At the MS2 level, CuAl2-type CrSb2 (I4/mcm) (alternating spin-up and spin-down (001) planes) shows a magnetic moment of 0.0 μ_B/atom. In the lab, CrSb2 (I4/mcm) shows a saturation moment per atom of 0.4 μB (saturation moment).

At the DFT (PBEsol) level, L10 PdFe (P4/mmm) shows a magnetic moment of 1.6 μ_B/atom. Experiment gives PdFe (disordered fcc, Fm-3m) a saturation moment per atom of 1.5 μB (298 K, atomically disordered).

At the PBE+D3(BJ) level, Pt2 Se4 Te2 V1 (P-3m1) (biaxially strained by +1% in the (0001) plane) shows a magnetic moment of 0.2 μ_B/atom.

According to DFT (PBE), Mn1 Ni1 P1 (Pnma) has a magnetic moment of 0.7 μ_B/atom.

At the DFT (PBEsol) level, Fe1 Mn1 Ni3 Pd3 (Pmmm) (under 3 GPa) shows a magnetic moment of 1.2 μ_B/atom.

At the r2SCAN meta-GGA level, Co1 Fe2 Pt1 (Pmm2) shows a magnetic moment of 2.0 μ_B/atom.

At the DFT (PBEsol) level, Ba1 Mn1 Sb2 (I4/mmm) (biaxially strained by +2.4% in the (100) plane) shows a magnetic moment of 0.0 μ_B/atom.

At the DFT (PBEsol) level, Mn3O4 (Fdd2) (-1.6% uniaxial strain along [001]) shows a magnetic moment of 0.0 μ_B/atom. In experiments on unstrained Mn3O4 (I41/amd), the saturation moment per atom is 0.267 μB (in a field of 10 kOe).

According to DFT (PBEsol), Ni3Au (R-3m) has a magnetic moment of 0.4 μ_B/atom. When Ni0.75Au0.25 (alloy, Fm-3m) is measured, the saturation moment per atom is 0.32 μB (quenched solid solution, from saturation magnetisation extrapolated to 0 K).

According to PBE+U, Cr7PbO12 (R-3) has a magnetic moment of 1.0 μ_B/atom.

At the AM05 level, Nb1 O4 V1 (Cm) shows a magnetic moment of 0.3 μ_B/atom.

According to rVV10, Br1 Mn1 N1 (P-6m2) (under 1 GPa) (remark: not the ground state) has a magnetic moment of 1.3 μ_B/atom.

At the PW91 level, MnPdCoNi5 (Pmm2) shows a magnetic moment of 1.1 μ_B/atom.

At the r2SCAN meta-GGA level, Al1 Co1 Ni1 Ti1 (P4mm) shows a magnetic moment of 0.3 μ_B/atom.

At the DFT (PBEsol) level, Ga1 Mn6 Sn1 (P-6m2) (+1.6% strain applied along the [0001] axis) shows a magnetic moment of 1.1 μ_B/atom.

According to optB86b-vdW, Fe4 La1 Sb12 (Im-3) has a magnetic moment of 0.1 μ_B/atom.

According to PBE+U, K2AgFeF6 (Fm-3m) (remark: not the ground state) has a magnetic moment of 0.5 μ_B/atom.

At the PBE+D2 level, a sheet of TiCrCl6 shows a magnetic moment of 0.5 μ_B/atom.

According to DFT-LDA, O1 V1 (I-4m2) (at the lattice parameters of FeO) has a magnetic moment of 0.0 μ_B/atom.

At the r2SCAN meta-GGA level, Ag2 Al1 Co1 (P3m1) (ferromagnetic order) shows a magnetic moment of 0.4 μ_B/atom.

At the DFT (PBEsol) level, PtCoNiAl (P4mm) shows a magnetic moment of 0.4 μ_B/atom.

At the DFT (PBEsol) level, Fe1 Hf1 O6 Sr2 (Fm-3m) (biaxially strained by +0.8% in the (001) plane) shows a magnetic moment of 0.2 μ_B/atom.

At the DFT (PBE) level, Co1 Fe1 Mn1 Pt1 (Amm2) shows a magnetic moment of 2.2 μ_B/atom.

At the DFT (PBEsol) level, VOTe (Cmmm) (on the lattice of TaOTe) shows a magnetic moment of 0.5 μ_B/atom.